Calculated properties

* HfSnS3Se (P3m1): rev-vdW-DF2 lattice parameter a 3.684 Å, c-axis lattice parameter 11.91 Å, theoretical density 5.603 g cm⁻³, average nearest-neighbour interatomic distance 2.591 Å, shortest S–neighbor distance in the first coordination shell 2.547 Å, d_max from S to its first coordination shell 2.593 Å
* Pd2Na intermetallic (P63/mmc), +2.4% biaxial strain in the (0001) plane: DFT (PBE) calculated band gap Eg 0.0 eV
* HfNiSi4 (P2/c), at 12 GPa: r2SCAN meta-GGA calculated band gap Eg 0.0 eV
* ordered Sc0.5Al0.25Ga0.25N (Cm): PET-OMat-S (machine-learned potential) GH 120.6 GPa, VRH-averaged elastic modulus E 300.8 GPa
* 1T-tin(IV) selenide, +1% biaxial strain in the (0001) plane: PET-OMat-S+D3(BJ) (machine-learned potential) volume 25 A^3/atom; vs observed: unstrained SnSe2 (P-3m1): volume 25.64 Å³/atom (diffraction)
* HfSiO4 (Cmmm): DFT (PBE) GH 131.6 GPa, VRH-averaged elastic modulus E 334.2 GPa, Voigt-Reuss-Hill Poisson ratio ν_VRH 0.269, longitudinal sound speed in the polycrystalline material 7.594 km/s, polycrystalline transverse sound velocity 4.266 km/s; vs observed: HfSiO4 (I41/amd): Young's modulus 297 GPa (powder, nanoindentation)
* double perovskite Ba2NiMoO6: LAK maximum local spin moment 1.711 Bohr magnetons; vs observed: ordered moment 2.04 μB (for Ni, by neutron diffraction, on a powder)
* ordered Ba0.5Sr0.5TiO3 (P4/mmm), +2.4% biaxial strain in the (110) plane: PET-OMat-S (machine-learned potential) elastic strain energy 13.27 meV atom⁻¹, average in-plane stress (tensile positive) 6.653 GPa
* strontium zirconium tin oxide (Sr3ZrSn2O9) (P-3m1): DFT (PBE) volume 14 A^3/atom
* ordered Mg0.5Zn0.5S0.75Se0.25 (Amm2), -2% biaxial strain in the (100) plane: DFT (PBE) directional harmonic mean hole mass ⟨1/mh*⟩⁻¹ 0.534 m0, elastic strain energy 6.434 meV atom⁻¹, average in-plane stress (tensile positive) -2.215 GPa
* TiPtS2Se2 (P-3m1): PBE+D3(BJ) formation energy per atom -0.8 eV/atom
* Ga5AlSb6 (C222), -4.5% biaxial strain in the (001) plane: DFT (PBE) volume 28 A^3/atom
* B3N2P (Imm2): GFN1-xTB (tight binding) calculated band gap Eg 3.2 eV
* Ge2SSe, sheet, +4% uniaxial strain along a shortest lattice vector: HSE06 hybrid DFT calculated band gap Eg 1.4 eV
* ordered TlGaSe1.5Te0.5 (P3m1): PET-OMAD-S+D3(BJ) (machine-learned potential) (remark: without LO-TO splitting) ω_max(Γ) 253 1/cm
* Bi2Te (P-3m1), +0.75% biaxial strain in the (0001) plane: DFT (PBE) lattice parameter a 4.470 Å, c-axis lattice parameter 24.74 Å, theoretical density 8.463 g cm⁻³, average nearest-neighbour interatomic distance 3.144 Å, shortest Bi–neighbor distance in the first coordination shell 3.098 Å, d_max from Bi to its first coordination shell 3.482 Å
* Ag2NiSn (F-43m), -1.5% uniaxial strain along [001]: WC electronic density of states near the Fermi level (within about 0.2 eV) 0.441 states/eV per atom, average electron speed at the Fermi level 7.588 10⁵ m/s, elastic strain energy 0.242 meV atom⁻¹, uniaxial stress (tension positive) -0.250 GPa
* scandium silver oxide (ScAgO2) (R3m): DFT (PBE) effective mass of electrons 0.43 m0
* lithium vanadium niobium oxide (Li3V3NbO8) (C2/m), -3% biaxial strain in the (001) plane: DFT (PBEsol) lattice parameter a 9.630 Å, cell parameter along the b axis 5.567 Å, c-axis lattice parameter 5.993 Å, theoretical density 4.819 g cm⁻³, average nearest-neighbour interatomic distance 2.015 Å, shortest O–neighbor distance in the first coordination shell 1.992 Å
* tantalum vanadium nitride (TaVN2) (P4/mmm), at 10 GPa: DFT (PBEsol) electronic density of states near the Fermi level (within about 0.2 eV) 0.698 states/eV per atom, average electron speed at the Fermi level 5.073 10⁵ m/s
* HfSiC2 (R3m): TPSS (remark: doubtful) directional harmonic mean hole mass ⟨1/mh*⟩⁻¹ 1.136 m0
* PbSi3C4 (P3m1), +1.5% uniaxial strain along [11-20]: DFT (PBEsol) volume 12 A^3/atom
* Pt3In5Al intermetallic (P3m1): DFT (PBEsol) formation energy per atom -0.5 eV/atom
* PdNiSi2 (P21/m), +0.75% biaxial strain in the (001) plane: DFT (PBEsol) volume 13 A^3/atom